| Formula | Symmetry | measured | Functional | Remark | Net moment [μB/atom] |
|---|---|---|---|---|---|
| Li5Mn6O12 | P1 | - | r2SCAN+U | - | 0.00 |
| Ag2GaTe3 | Cc | - | r2SCAN+rVV10 | - | 0.00 |
| Cu12RuO4(PO4)3 | Cm | - | r2SCAN meta-GGA | the magnetic order is undecided | 0.03 |
| Cr8Hf7SnF48 | I4/mmm | - | r2SCAN+U | the magnetic order is undecided | 0.25 |
| Y4Zn3In | Im-3m | - | r2SCAN meta-GGA | - | 0.00 |
| NbIrZn | Pnma | - | r2SCAN meta-GGA | - | 0.00 |
| ZrBr | R-3m | - | r2SCAN+rVV10 | - | 0.00 |
| PbSnO2 | Pmmn | - | r2SCAN+rVV10 | - | 0.00 |
| Cu16MnGa15Se24S8 | P1 | - | r2SCAN meta-GGA | - | 0.06 |
| SrCaTi2O6 | Pmc21 | - | r2SCAN meta-GGA | - | 0.00 |
| Nd2PdSb4 | P-4m2 | - | r2SCAN+rVV10 | 4f moments left out | 0.00 |
| NaGd2CuS4 | Cmcm | - | r2SCAN meta-GGA | - | 0.00 |
| La3PtCl3 | I4132 | - | r2SCAN+rVV10 | - | 0.00 |
| Sn15TaTe16 | R3m | - | r2SCAN+rVV10 | - | 0.09 |
| Ti5Si2C3 | R-3m | - | DFT (PBEsol) | - | 0.00 |
| Bi3ScSi6O18 | P3 | - | r2SCANh | - | 0.00 |
| ScGa2 | Cmmm | - | r2SCAN meta-GGA | - | 0.00 |
| La2Zn12Al5 | R-3m | - | r2SCAN meta-GGA | - | 0.00 |
| Ag8Bi7NbF32 | I4/mmm | - | r2SCAN0 | the magnetic order is undecided | 0.04 |
| perovskite-type GdRh3B | - | saturation moment per atom = 1.374 μB (cubic perovskite, ceramic, 2 K, isothermal magnetisation) | r2SCAN+rVV10 | - | 1.27 |
| KNdTe4 | P4/nbm | - | HSE06 hybrid DFT | 4f moments left out | 0.00 |
| La6TeO12 | R-3 | - | r2SCAN meta-GGA | - | 0.00 |
| PtS | R-3m | - | vdW-DF-cx | - | 0.00 |
| Y2Si3 | P-1 | - | DFT (PBEsol) | - | 0.00 |